When Ce2BaRaAs4 (Imma) (temperature: 300) is calculated with Boltzmann equation in r2SCAN+rVV10, the lattice thermal conductivity (κxx + κyy + κzz)/3 at room temperature (r2SCAN, BTE) is 4.05 W/mK, the lattice thermal conductivity along the least conductive direction at room temperature (BTE, r2SCAN) is 3.89 W/mK, the ratio of κL in the most conductive direction to that in the least conductive at room temperature (Boltzmann transport, r²SCAN) is 1.08, the average frequency-normalised phonon linewidth at room temperature (Boltzmann transport, r2SCAN) is 0.90 % and the proportion of κL due to wave-like phonon tunnelling at room temperature (Boltzmann equation, r2SCAN) is 3.64 %.
We ran Boltzmann equation in r2SCAN+rVV10 on W3MoTe2Se6 (R3m) (temperature: 300) and found that its lattice thermal conductivity (κxx + κyy + κzz)/3 at room temperature (r2SCAN, BTE) is 18.74 W/mK, its lattice thermal conductivity along the least conductive direction at room temperature (BTE, r2SCAN) is 2.04 W/mK, its ratio of κL in the most conductive direction to that in the least conductive at room temperature (Boltzmann transport, r²SCAN) is 13.28, its average frequency-normalised phonon linewidth at room temperature (Boltzmann transport, r2SCAN) is 0.30 % and its proportion of κL due to wave-like phonon tunnelling at room temperature (Boltzmann equation, r2SCAN) is 0.00 %.
When rock-salt magnesium sulfide (temperature: 300) is calculated with Boltzmann equation in r2SCAN+rVV10, the lattice thermal conductivity (κxx + κyy + κzz)/3 at room temperature (r2SCAN, BTE) is 19.05 W/mK, the lowest directional κL at room temperature (r2SCAN+vdW) is 19 W/mK, the ratio of κL in the most conductive direction to that in the least conductive at room temperature (Boltzmann transport, r²SCAN) is 1.00, the average frequency-normalised phonon linewidth at room temperature (Boltzmann transport, r2SCAN) is 1.21 % and the proportion of κL due to wave-like phonon tunnelling at room temperature (Boltzmann equation, r2SCAN) is 0.98 %.
We ran Boltzmann equation in r2SCAN on Sn2PtCaO6 (Cmmm) (temperature: 300) (remark: without scattering by electrons) and found that its lattice thermal conductivity (κxx + κyy + κzz)/3 at room temperature (r2SCAN, BTE) is 18.92 W/mK, its lattice thermal conductivity along the least conductive direction at room temperature (BTE, r2SCAN) is 15.94 W/mK and its ratio of κL in the most conductive direction to that in the least conductive at room temperature (Boltzmann transport, r²SCAN) is 1.29.
We ran Boltzmann equation in r2SCAN+rVV10 on ordered CdSb0.5As0.5 (P2_1/c) (temperature: 300) and found that its lattice thermal conductivity (κxx + κyy + κzz)/3 at room temperature (r2SCAN, BTE) is 0.83 W/mK, its lattice thermal conductivity along the least conductive direction at room temperature (BTE, r2SCAN) is 0.70 W/mK, its ratio of κL in the most conductive direction to that in the least conductive at room temperature (Boltzmann transport, r²SCAN) is 1.45, its average frequency-normalised phonon linewidth at room temperature (Boltzmann transport, r2SCAN) is 4.66 % and its proportion of κL due to wave-like phonon tunnelling at room temperature (Boltzmann equation, r2SCAN) is 15.99 %.
We ran Boltzmann equation in r2SCAN on CdSb-type zinc monoarsenide (temperature: 300) and found that its lattice thermal conductivity (κxx + κyy + κzz)/3 at room temperature (r2SCAN, BTE) is 3.37 W/mK, its lattice thermal conductivity along the least conductive direction at room temperature (BTE, r2SCAN) is 2.90 W/mK, its ratio of κL in the most conductive direction to that in the least conductive at room temperature (Boltzmann transport, r²SCAN) is 1.25, its average frequency-normalised phonon linewidth at room temperature (Boltzmann transport, r2SCAN) is 3.89 % and its proportion of κL due to wave-like phonon tunnelling at room temperature (Boltzmann equation, r2SCAN) is 6.07 %. Experiment gives ZnAs (Pbca) a thermal conductivity of 2 W/(m K) (295 K, total conductivity measured at 2-400 K).
We ran Boltzmann equation in r2SCAN on In2AgLa3S8 (I-42d) (temperature: 300) and found that its lattice thermal conductivity (κxx + κyy + κzz)/3 at room temperature (r2SCAN, BTE) is 0.58 W/mK, its lattice thermal conductivity along the least conductive direction at room temperature (BTE, r2SCAN) is 0.56 W/mK, its ratio of κL in the most conductive direction to that in the least conductive at room temperature (Boltzmann transport, r²SCAN) is 1.07, its r2SCAN average phonon linewidth-to-frequency ratio at room temperature is 5.2 % and its relative coherence contribution to the lattice thermal conductivity at room temperature (r2SCAN) is 52 %.
We ran Boltzmann equation in r2SCAN on TaDyPbRaO6 (P2_1/c) (temperature: 300) and found that its lattice thermal conductivity (κxx + κyy + κzz)/3 at room temperature (r2SCAN, BTE) is 1.33 W/mK, its lattice thermal conductivity along the least conductive direction at room temperature (BTE, r2SCAN) is 1.15 W/mK, its ratio of κL in the most conductive direction to that in the least conductive at room temperature (Boltzmann transport, r²SCAN) is 1.34, its r2SCAN average phonon linewidth-to-frequency ratio at room temperature is 5.4 % and its relative coherence contribution to the lattice thermal conductivity at room temperature (r2SCAN) is 41 %.
We ran Boltzmann equation in r2SCAN on MgAg2GeSe4 (I-42m) (temperature: 300) and found that its lattice thermal conductivity (κxx + κyy + κzz)/3 at room temperature (r2SCAN, BTE) is 0.75 W/mK, its lattice thermal conductivity along the least conductive direction at room temperature (BTE, r2SCAN) is 0.56 W/mK, its ratio of κL in the most conductive direction to that in the least conductive at room temperature (Boltzmann transport, r²SCAN) is 1.50, its average frequency-normalised phonon linewidth at room temperature (Boltzmann transport, r2SCAN) is 7.32 % and its proportion of κL due to wave-like phonon tunnelling at room temperature (Boltzmann equation, r2SCAN) is 21.02 %.
When Sr2HgSn (Fm-3m) (temperature: 300) is calculated with Boltzmann equation in r2SCAN, the lattice thermal conductivity (κxx + κyy + κzz)/3 at room temperature (r2SCAN, BTE) is 0.85 W/mK, the lattice thermal conductivity along the least conductive direction at room temperature (BTE, r2SCAN) is 0.85 W/mK, the ratio of κL in the most conductive direction to that in the least conductive at room temperature (Boltzmann transport, r²SCAN) is 1.00, the average frequency-normalised phonon linewidth at room temperature (Boltzmann transport, r2SCAN) is 5.59 % and the proportion of κL due to wave-like phonon tunnelling at room temperature (Boltzmann equation, r2SCAN) is 12.14 %.
We ran Boltzmann equation in r2SCAN on Bi3Au3La3As (R3c) (temperature: 300) and found that its lattice thermal conductivity (κxx + κyy + κzz)/3 at room temperature (r2SCAN, BTE) is 1.04 W/mK, its lattice thermal conductivity along the least conductive direction at room temperature (BTE, r2SCAN) is 0.99 W/mK, its ratio of κL in the most conductive direction to that in the least conductive at room temperature (Boltzmann transport, r²SCAN) is 1.14, its average frequency-normalised phonon linewidth at room temperature (Boltzmann transport, r2SCAN) is 2.21 % and its proportion of κL due to wave-like phonon tunnelling at room temperature (Boltzmann equation, r2SCAN) is 10.79 %.
When WYRaRbO6 (F-43m) (temperature: 300) is calculated with Boltzmann equation in r2SCAN, the lattice thermal conductivity (κxx + κyy + κzz)/3 at room temperature (r2SCAN, BTE) is 5.02 W/mK, the lattice thermal conductivity along the least conductive direction at room temperature (BTE, r2SCAN) is 5.02 W/mK, the ratio of κL in the most conductive direction to that in the least conductive at room temperature (Boltzmann transport, r²SCAN) is 1.00, the average frequency-normalised phonon linewidth at room temperature (Boltzmann transport, r2SCAN) is 1.75 % and the proportion of κL due to wave-like phonon tunnelling at room temperature (Boltzmann equation, r2SCAN) is 4.31 %.
When AcRhC2 (P41) (temperature: 300) is calculated with Boltzmann equation in r2SCAN, the lattice thermal conductivity (κxx + κyy + κzz)/3 at room temperature (r2SCAN, BTE) is 9.95 W/mK, the lattice thermal conductivity along the least conductive direction at room temperature (BTE, r2SCAN) is 8.73 W/mK, the ratio of κL in the most conductive direction to that in the least conductive at room temperature (Boltzmann transport, r²SCAN) is 1.21, the average frequency-normalised phonon linewidth at room temperature (Boltzmann transport, r2SCAN) is 0.77 % and the proportion of κL due to wave-like phonon tunnelling at room temperature (Boltzmann equation, r2SCAN) is 1.45 %.
When Nb2SiTe4 (P2_1/c) (temperature: 300) is calculated with Boltzmann equation in r2SCAN+rVV10, the lattice thermal conductivity (κxx + κyy + κzz)/3 at room temperature (r2SCAN, BTE) is 12.56 W/mK, the lattice thermal conductivity along the least conductive direction at room temperature (BTE, r2SCAN) is 1.73 W/mK, the ratio of κL in the most conductive direction to that in the least conductive at room temperature (Boltzmann transport, r²SCAN) is 10.81, the average frequency-normalised phonon linewidth at room temperature (Boltzmann transport, r2SCAN) is 0.75 % and the proportion of κL due to wave-like phonon tunnelling at room temperature (Boltzmann equation, r2SCAN) is 0.76 %.
When wurtzite InAs (P63mc) (temperature: 300, grain: 50) is calculated with Boltzmann equation in r2SCAN+rVV10, the lattice thermal conductivity (κxx + κyy + κzz)/3 at room temperature (r2SCAN, BTE) is 24.52 W/mK, the lattice thermal conductivity along the least conductive direction at room temperature (BTE, r2SCAN) is 24.15 W/mK, the ratio of κL in the most conductive direction to that in the least conductive at room temperature (Boltzmann transport, r²SCAN) is 1.05, the average frequency-normalised phonon linewidth at room temperature (Boltzmann transport, r2SCAN) is 1.03 %, the proportion of κL due to wave-like phonon tunnelling at room temperature (Boltzmann equation, r2SCAN) is 0.21 % and the average lattice thermal conductivity at room temperature for a grain size of 50 nm (r2SCAN+rVV10) is 5.6 W/mK. As measured, InAs (P63mc) has a thermal conductivity of 14 W/(m K) (nanostructure, 70 nm, along c, 295 K, 3-omega on suspended single nanowires).
We ran Boltzmann equation in r2SCAN on PtSbAs (P2_13) (temperature: 300) and found that its lattice thermal conductivity (κxx + κyy + κzz)/3 at room temperature (r2SCAN, BTE) is 18.06 W/mK, its lattice thermal conductivity along the least conductive direction at room temperature (BTE, r2SCAN) is 18.06 W/mK, its ratio of κL in the most conductive direction to that in the least conductive at room temperature (Boltzmann transport, r²SCAN) is 1.00, its average frequency-normalised phonon linewidth at room temperature (Boltzmann transport, r2SCAN) is 0.29 % and its proportion of κL due to wave-like phonon tunnelling at room temperature (Boltzmann equation, r2SCAN) is 0.29 %.